Computed values

TiTaCo2Ge2 (P4mm) by PBEsol+SOC -> N(E) within ~0.2 eV of E_F 0.567 states/eV per atom
NbAl (P63/mmc) by HSE06 -> N(E) within ~0.2 eV of E_F 0.358 states/eV per atom, mean Fermi velocity ⟨v_F⟩ 7.439 10⁵ m/s
YCu2Sn (Fm-3m) by r2SCAN-L -> N(E) within ~0.2 eV of E_F 0.283 states/eV per atom, mean Fermi velocity ⟨v_F⟩ 8.938 10⁵ m/s
Ag2La2ON3 (Pm) by HSE06 -> N(E) within ~0.2 eV of E_F 0.116 states/eV per atom, isotropic shear modulus μ (Hill approximation) 45.49 GPa, E_Hill 116.5 GPa, ν_VRH 0.280, v_L (polycrystal) 4.465 km/s, polycrystalline transverse sound velocity 2.469 km/s
BaNiAs2 (Cmcm) by r²SCAN -> N(E) within ~0.2 eV of E_F 0.386 states/eV per atom
MgYCo4 (F-43m) by HSE06 -> N(E) within ~0.2 eV of E_F 0.387 states/eV per atom, spin polarisation near the Fermi level 13.85 %, maximum local spin moment 1.913 μ_B; vs measured: ordered moment = 1 μB (for Co, spontaneous magnetization per Co atom)
TiAg (Pmma), -2.4% (010) biaxial strain by GGA-PBEsol -> N(E) within ~0.2 eV of E_F 0.995 states/eV per atom, mean Fermi velocity ⟨v_F⟩ 2.862 10⁵ m/s, spin polarisation near the Fermi level 9.63 %, maximum local spin moment 0.808 μ_B, mean in-plane stress (negative in compression) -1.814 GPa
TaNi2Si3 (P-4m2) by LDA -> N(E) within ~0.2 eV of E_F 0.485 states/eV per atom
Ru2IrNi2Al5 (P4mm) by LDA -> N(E) within ~0.2 eV of E_F 0.419 states/eV per atom
ZrNi2Sn (Fm-3m) by LDA -> N(E) within ~0.2 eV of E_F 0.584 states/eV per atom, mean Fermi velocity ⟨v_F⟩ 3.690 10⁵ m/s
ordered PbGe0.25Sn0.75 (Cmm2), uniaxial ε_[001] = +3.6%, ε_⊥ = 0 by mBEEF -> N(E) within ~0.2 eV of E_F 0.213 states/eV per atom
BaZn4Ge2Si (P4/mmm) by r²SCAN -> N(E) within ~0.2 eV of E_F 0.228 states/eV per atom
Hf3PtAl3Si2 (P-62m) by HSE06 -> N(E) within ~0.2 eV of E_F 0.575 states/eV per atom
PdCoO2 delafossite, at a pressure of 2.5 GPa by r2SCAN+rVV10 -> N(E) within ~0.2 eV of E_F 0.115 states/eV per atom, unscreened plasma energy averaged over polarisation directions 3.875 eV, in-plane Drude plasma frequency 4.742 eV, ⟨ρλ⟩ (orientational average) 22.98 10⁻¹⁶ Ω m², (ρλ)_ab 15.34 10⁻¹⁶ Ω m², ρλ along the c-axis 5557 10⁻¹⁶ Ω m²; vs measured: PdCoO2 (R-3m) at ambient pressure: plasma energy = 4.09 eV (single crystal, in the basal plane, Drude fit to the optical conductivity), plasma energy = 4.13 eV (in the basal plane, Drude-Lorentz fit to infrared conductivity)
ScHfTi2O4 (P2/m) by GGA-PBEsol -> N(E) within ~0.2 eV of E_F 0.492 states/eV per atom, isotropic shear modulus μ (Hill approximation) 73.80 GPa, E_Hill 199.6 GPa, ν_VRH 0.352, v_L (polycrystal) 6.459 km/s, polycrystalline transverse sound velocity 3.083 km/s
HfPdCuSi2 (I-4m2) by vdW-DF-cx -> N(E) within ~0.2 eV of E_F 0.269 states/eV per atom, isotropic shear modulus μ (Hill approximation) 67.71 GPa, E_Hill 179.3 GPa, elastic stiffness c11 219.1 GPa, elastic stiffness c12 136.0 GPa, elastic stiffness c13 138.3 GPa
TiIrAl3 (P3m1) by GGA-PBEsol -> N(E) within ~0.2 eV of E_F 0.567 states/eV per atom, isotropic shear modulus μ (Hill approximation) 64.98 GPa, E_Hill 168.3 GPa, elastic stiffness c11 235.9 GPa, elastic stiffness c12 116.4 GPa, elastic stiffness c13 66.62 GPa
InSn2 (C2/m) by HSE06 (remark: doubtful: the k-mesh, or the interpolation on it, may be too coarse) -> N(E) within ~0.2 eV of E_F 0.512 states/eV per atom, mean Fermi velocity ⟨v_F⟩ 10.51 10⁵ m/s
delta′-Ti2N, +1% (001) biaxial strain by HSE06 -> N(E) within ~0.2 eV of E_F 0.281 states/eV per atom, strain energy per atom 3.870 meV per atom, mean in-plane stress (negative in compression) 4.882 GPa
Sc2Cd (Cmcm), in the Sc2Zn lattice by GGA-PBEsol -> N(E) within ~0.2 eV of E_F 1.108 states/eV per atom
HfCo2Cu (P4/mmm), in the HfRh2Cu lattice by GGA-PBEsol -> N(E) within ~0.2 eV of E_F 0.972 states/eV per atom, mean Fermi velocity ⟨v_F⟩ 1.731 10⁵ m/s, spin polarisation near the Fermi level -84.34 %, maximum local spin moment 0.528 μ_B
Ca2Cu3 (Immm) by r²SCAN -> N(E) within ~0.2 eV of E_F 0.496 states/eV per atom, unscreened plasma energy averaged over polarisation directions 4.917 eV, ⟨ρλ⟩ (orientational average) 13.26 10⁻¹⁶ Ω m²
AgPt5 (C2/m) by r²SCAN -> N(E) within ~0.2 eV of E_F 1.160 states/eV per atom
Sc3CuZn3Si2 (P-62m) by BEEF-vdW -> N(E) within ~0.2 eV of E_F 0.309 states/eV per atom